Calculated properties

| compound | symmetry | system | experiment | theory | result |
|---|---|---|---|---|---|
| C7H5Br2NO2 | P-1 | - | - | r2SCAN+rVV10 | theoretical minimum direct energy gap 2.952 eV |
| Zr$_{2}$N$_{2}$Te | Immm | +2% equibiaxial strain in (001) | - | r2SCANh | theoretical minimum direct energy gap 1.307 eV; median energy of optical transitions 4.846 eV |
| ordered Ba$_{0.75}$Sr$_{0.25}$Po | Pm$\bar{3}$m | - | - | HSE | theoretical minimum direct energy gap 2.132 eV; G$_{H}$ 16.53 GPa; Young's modulus (Voigt–Reuss–Hill average) 41.29 GPa; elastic stiffness coefficient c$_{11}$ 65.92 GPa; elastic stiffness coefficient c$_{12}$ 8.18 GPa; elastic stiffness coefficient c$_{44}$ 11.17 GPa |
| CdZn4SeTe4 | Imm2 | - | - | r2SCANh | theoretical minimum direct energy gap 2.075 eV |
| Kr | Fm$\bar{3}$m | - | Kr (solid, Fm-3m): band gap = 11.61 eV | mTASK | theoretical minimum direct energy gap 12.74 eV |
| BaBiSbO$_{6}$ | P312 | lattice parameters set to BaBiAsO$_{6}$ values | - | DD-r2SCANH | theoretical minimum direct energy gap 5.032 eV |
| Lu4Si3GeO14 | R-3m | - | - | DFT-LDA | theoretical minimum direct energy gap 4.797 eV |
| chalcopyrite CdSnAs$_{2}$ | - | -1.5% equibiaxial strain in (110) | unstrained CdSnAs2 (I-42d): band gap = 0.26 eV | HSE | theoretical minimum direct energy gap 0.349 eV |